Calculated properties

magnesium carbodiimide [R-3m], compare: mixture | DFT (PBEsol) | band gap in PBEsol 3.67 eV
BiCuSeCl2 [Pnma], compare: mixture | DFT (PBEsol) | band gap in PBEsol 0.79 eV; vs lab value: band gap 1.33 eV (powder, 300 K, diffuse reflectance)